With TPSS, we obtain for BaPdCuGa (space group R3m) (remark: doubtful: it includes the strain energy of another functional's geometry) a formation energy of -0.4 eV/atom.

Calculations on Cs2PF6 (space group Fm-3m) with AM05 (remark: doubtful: it includes the strain energy of another functional's geometry) yield a formation energy of -2.5 eV/atom.

With MS1, we obtain for rutile TiO2 a formation energy of -3.2 eV/atom. Experimentally, TiO2 (P42/mnm) has a formation enthalpy of -3.261 eV/atom (298 K, CODATA review of thermochemical data).

With PET-MAD-S 1.6 (machine-learned potential), we obtain for NaAg3HfS4 (space group Imm2) a formation energy of -0.8 eV/atom.

With hybrid DFT (HSE06), we obtain for Li8Ge (space group I4/mmm) (remark: doubtful: it includes the strain energy of another functional's geometry) a formation energy of -0.1 eV/atom.

With revTPSS, we obtain for YHfPt2 (space group P4/mmm) (remark: doubtful: it includes the strain energy of another functional's geometry) a formation energy of -1.0 eV/atom.

Calculations on SrPdFeF6 (space group P-31c) with PBE+U yield a formation energy of -2.7 eV/atom.

Calculations on TlCdCrF6 (space group P312) with rSCAN (remark: doubtful: it includes the strain energy of another functional's geometry) yield a formation energy of -2.6 eV/atom.

With r2SCAN+rVV10, we obtain for CoCuAl4O8 (space group F-43m) a formation energy of -2.7 eV/atom.

Calculations on HF3 (space group P21/m) with rev-vdW-DF2 yield a formation energy of -0.7 eV/atom.

Calculations on BeHgZnCdS4 (space group Cm) with PET-OMAD-S (machine-learned potential) yield a formation energy of -0.6 eV/atom.

With BLYP, we obtain for Hf8Ru3Pd (space group P4/mmm) (remark: doubtful: it includes the strain energy of another functional's geometry) a formation energy of -0.5 eV/atom.